{"formula": "LaCoNiP2", "sg": "I-4m2, No. 119", "case": "+2% biaxial strain in the (001) plane, other dimensions held", "xc": "HSE12", "remark": "doubtful: it relaxed to a cell whose proportions differ from the given one's by over 8%", "calculated band gap [eV]": 0.0}
{"formula": "zircon-type lutetium phosphate", "case": "at 8 GPa", "measured": "LuPO4 (I41/amd) at ambient pressure: volume 11.44 Å³/atom (298 K, diffraction)", "xc": "BEEF-vdW", "volume [Å³/atom]": 11}
{"formula": "CuAl3P2Se2", "sg": "P-4m2, No. 115", "xc": "GGA-PBEsol", "elastic constant C13 [GPa]": 63.82, "elastic constant C33 [GPa]": 109.6, "elastic constant C44 [GPa]": 45.72, "Poisson's ratio (Hill average)": 0.306, "longitudinal speed of sound in a polycrystal [km/s]": 5.939, "transverse speed of sound in a polycrystal [km/s]": 3.140}
{"formula": "W2Nb2Ge3Si5", "sg": "P4mm", "xc": "optB88-vdW", "formation energy [eV/atom]": -0.1}
{"formula": "In4AsPSb2", "sg": "I-4", "case": "+1% uniaxial strain along [001]", "xc": "MACE-MPA-0+D3(BJ) (machine-learned potential)", "energy relative to the unstrained cell [meV/atom]": 0.271, "uniaxial stress, positive in tension [GPa]": 0.283}
{"formula": "Ba4MgCd", "sg": "P4/mmm", "xc": "HSE", "density of states within about 0.2 eV of the Fermi level [states/eV per atom]": 0.991, "shear modulus (Hill average) [GPa]": 9.39, "Young's modulus (Hill average) [GPa]": 22.73, "elastic constant C11 [GPa]": 28.15, "elastic constant C12 [GPa]": 5.78, "elastic constant C13 [GPa]": 7.61}
{"formula": "VRu2Si", "sg": "Fm-3m", "case": "at 10 GPa", "xc": "r²SCAN", "remark": "not the ground state", "volume [Å³/atom]": 12}
{"formula": "AuGeBi", "sg": "P3m1, No. 156", "xc": "GGA-PBEsol", "density of states within about 0.2 eV of the Fermi level [states/eV per atom]": 0.450, "mean Fermi velocity [10⁵ m/s]": 10.33}